First-principles data

When In (I4/mmm) (at 2 GPa) is calculated with GGA-PBEsol, the average volume per atom is 24.6 Å3/atom. As measured, In (I4/mmm) at ambient pressure has a volume of 26.14 Å³/atom (diffraction).

We ran GGA-PBEsol on tetragonal InAl2As3 (indium aluminum arsenide) (I-4m2) and found that its m_h* (harmonic average over directions) is 0.159 m_e.

When cubic ordered CdSe0.25S0.75 (P-43m) is calculated with GGA-PBEsol, the G_VRH is 17.11 GPa, the VRH Young's modulus is 46.82 GPa, the maximum phonon frequency at Γ (simulation cell) is 277.3 cm^-1, the enthalpy of mixing ΔH_mix from the F-43m end members CdS and CdSe is 4.523 meV atom⁻¹, the VRH Poisson's ratio is 0.368 and the longitudinal acoustic velocity (polycrystalline average) is 4.030 km s⁻¹.

When zinc-blende HgTe is calculated with GGA-PBEsol (remark: doubtful), the mean linear thermal expansivity at 300 K is 4.956 ppm/K. Experimentally, it has a linear thermal expansion coefficient of 4.6 10⁻⁶/K (300 K).

We ran GGA-PBEsol on trigonal TaNbC (tantalum niobium carbide) (P3m1) and found that its directionally averaged resistivity–mean free path product is 26.92 10⁻¹⁶ Ω m², its ρλ figure of merit for basal-plane transport is 28.35 10⁻¹⁶ Ω m², its ρ × λ parallel to the c axis is 24.47 10⁻¹⁶ Ω m², its VRH Poisson's ratio is 0.288, its longitudinal acoustic velocity (polycrystalline average) is 6.041 km s⁻¹ and its S-wave velocity of the polycrystalline material is 3.298 km s⁻¹.

We ran r²SCAN on 9R Li (R-3m) (+3.38% shear strain between [11-20] and [0001]) and found that its calculated E_g is 0.00 eV. In the lab, unstrained Li (R-3m) shows a band gap of 0 eV (a metal, no gap).

We ran PET-OMAD-S (machine-learned potential) on AlB2-type ScB2 (remark: without LO-TO splitting) and found that its maximum zone-center phonon frequency (no LO-TO splitting) is 766 cm^-1.

We ran rSCAN on InAlN2 (R3m) and found that its calculated smallest direct gap is 1.243 eV. Experiment gives Al0.5In0.5N (alloy, wurtzite, P63mc) an optical gap of 2.56 eV (film, sputtered on sapphire, degenerate n-type 10^20-10^21 cm-3, Burstein-Moss shifted).

When tetragonal CaRu2P2 (calcium ruthenium phosphide) (I4/mmm) is calculated with GGA-PBE, the average volume per atom is 16.3 Å3/atom.

When cubic ordered CuBr0.75Cl0.25 (P-43m) is calculated with GGA-PBEsol, the bulk modulus B_0 is 56 GPa.

We ran PBEsol+D3(BJ) on alpha-Sn (-1% biaxial strain in the (001) plane) and found that its DOS within ~0.2 eV of E_F is 0.062 states/eV per atom.

We ran PET-OMAD-S (machine-learned potential) on tetragonal ordered InP0.5As0.5 (P-4m2) and found that its elastic stiffness coefficient c44 is 37.67 GPa, its VRH Poisson's ratio is 0.296, its Vickers hardness H_V from an empirical formula is 4.221 GPa, its longitudinal acoustic velocity (polycrystalline average) is 4.304 km s⁻¹, its S-wave velocity of the polycrystalline material is 2.318 km s⁻¹ and its Θ_D (elastic) is 257.5 K.

When trigonal TiSiC2 (P3m1) is calculated with revPBE, the calculated smallest direct gap is 1.075 eV.

When trigonal ordered In0.5Ga0.5N (P3m1) is calculated with LDA (VWN), the CBM effective mass is 0.06 m_e.

When tetragonal Ba2GeO4 (I4/mmm) (on the lattice of Ba2SnO4) is calculated with HSE06@PBE, the calculated smallest direct gap is 3.826 eV.

We ran WC on LiZnN (F-43m) and found that its average volume per atom is 9.7 Å3/atom. In experiments on it, the volume is 9.67 Å³/atom (diffraction).

We ran GGA-PBEsol on hexagonal close-packed Ti and found that its DOS within ~0.4 eV of E_F is 1.206 states/eV per atom, its Drude plasma energy ħω_p averaged over directions is 3.946 eV, its basal-plane Drude plasma energy ħω_p is 3.916 eV, its intraband plasma frequency ω_p (E ∥ c) is 4.005 eV, its directionally averaged resistivity–mean free path product is 11.33 10⁻¹⁶ Ω m² and its ρλ figure of merit for basal-plane transport is 12.30 10⁻¹⁶ Ω m². When it is measured, the plasma energy is 2.52 eV (Drude fit by eye to infrared optical constants).

We ran PET-OMAD-S (machine-learned potential) on D022 VAl3 (I4/mmm) and found that its bulk modulus B_0 is 116 GPa.

We ran GGA-PBEsol on hexagonal TiP2 (titanium phosphide) (P6/mmm) and found that its lowest optical-branch frequency at the BZ center (negative for an imaginary mode) is -53.43 cm^-1.

We ran GGA-PBEsol on monoclinic ordered Mg0.75Zn0.25O (Cm) and found that its Zn–neighbour distance averaged over the 4 closest atoms is 1.988 Å and its Mg–neighbour distance averaged over the 4 closest atoms is 1.974 Å.

When alpha′-Ag3In (Pm-3m) (at 2.5 GPa) is calculated with PET-OMAD-S (machine-learned potential), the longitudinal acoustic velocity (polycrystalline average) is 3.567 km s⁻¹, the S-wave velocity of the polycrystalline material is 1.497 km s⁻¹ and the Θ_D (elastic) is 195.0 K.

When hexagonal MoP is calculated with LDA (VWN), the DOS within ~0.2 eV of E_F is 0.387 states/eV per atom and the mean Fermi velocity ⟨v_F⟩ is 6.262 10⁵ m/s.

We ran SCAN on wurtzite CdSe (P6_3mc) and found that its calculated smallest direct gap is 0.985 eV. As measured, it has a band gap of 1.7 eV (hexagonal).

We ran GW (G0W0@PBE) on rock-salt NaI (at 0.5 GPa) and found that its calculated E_g is 5.71 eV. As measured, NaI (Fm-3m) at ambient pressure has a band gap of 5.8 eV.